DFT results

GGA-PBE predicts that Cu3PSb in #25 has an enthalpy of formation of 0.17 eV atom⁻¹.
r2SCAN meta-GGA predicts that GePbSi10 in #8 has a ρ of 3.591 g/cm^3, an avg. NN distance rNN of 2.377 angstrom, an a of 14.62 angstrom, a unit cell dimension b of 3.916 angstrom, a c-axis length of 9.427 angstrom and an interaxial angle β in the conventional cell of 106.1 deg.
HSEsol predicts that barium lead phosphide (BaPb2P2) in #164 has a calculated direct gap Eg,dir of 0.470 eV.
PBE0@PBE gives β-N4Si3 in #176 (P63/m symmetry prior to optimization) a calculated direct gap Eg,dir of 6.745 eV. In experiments on N4Si3 (Fd-3m), the band gap is 4.85 eV (powder, soft X-ray emission and absorption).
GGA-PBEsol predicts that As3Ca5H in #193 (-2% biaxial strain parallel to (0001)) has a conduction-band effective mass of 0.78 m_0.
revPBE gives lanthanum palladium phosphide (LaPd2P2) in #139 (using the LaNi2P2 cell parameters) an electronic DOS in a window of about ±0.2 eV centered on the Fermi energy of 0.282 states/eV per atom.
revPBE+D3(BJ) predicts that LiBSe2 in P3m1 (remark: without LO-TO splitting) has a highest phonon wavenumber at q = 0 (without LO–TO splitting) of 803 1/cm.
BLYP gives AsSiW in #129 a V/N of 16.7 Å3/atom.
HSE06@PBE predicts that Cl3CsIRb3 in #221 (+1% axial strain in the [110] direction) has a calculated direct gap Eg,dir of 5.370 eV.
GGA-PBE predicts that In2SSe in #164 has a conduction-band effective mass of 0.10 m_0.
PET-OMAD-S (machine-learned potential) gives Cd2Se3TeZn2 in #6 an enthalpy of formation of -0.54 eV atom⁻¹.
r²SCAN+rVV10 gives PbSiP2 in P3m1 (at 4 GPa) (remark: doubtful: the gap is so narrow that the bands may be crossed or inverted) a calculated direct gap Eg,dir of 0.641 eV.
r²SCAN+D4 gives indium phosphide (InP) a GH of 34.90 GPa, an E_Hill of 89.55 GPa, a c11 of 98.47 GPa, a c12 of 53.87 GPa and a c44 of 47.13 GPa. In experiments on it, the shear modulus is 34 GPa, the Young's modulus is 89 GPa, the C11 is 102.2 GPa (single crystal, 298 K), the C12 is 57.6 GPa (single crystal, 298 K) and the C44 is 45.6 GPa (298 K).
r2SCAN meta-GGA predicts that hafnium zirconium tin selenide (HfZrSn2Se8) in #5 (-3% biaxial strain in (010), no Poisson relaxation) (remark: doubtful) has a mh* (harmonic average over directions) of 0.625 m_0.
RPBE predicts that indium gallium aluminum oxide (In2GaAlO6) in #146 (remark: doubtful: it includes the strain energy of another functional's geometry) has an enthalpy of formation of -1.73 eV atom⁻¹.
GGA-PBE predicts that CaZrO2I2 in P4mm has a calculated E_gap of 1.06 eV.